Simulation summary

At the DFT-HSE06 level, orthorhombic NbRu3Al2 (Cmmm, no. 65) shows a lowest optical phonon frequency at Γ (imaginary shown as negative) of 135.3 cm⁻¹.
According to PET-OMat-S (machine-learned potential), In3SbTe2 (Immm) (at 1.5 GPa) has a lowest optical phonon frequency at Γ (imaginary shown as negative) of 32.18 cm⁻¹.
At the BLYP level, rhombohedral TlSbTe2 (R3m, no. 160) shows a volume per atom of 39.6 Å3/atom. Experiment gives TlSbTe2 (R-3m) a volume of 32.93 Å³/atom (diffraction).
According to PET-OMat-S (machine-learned potential), NbVCN (P-6m2) has a ΔEf of -0.58 eV/atom.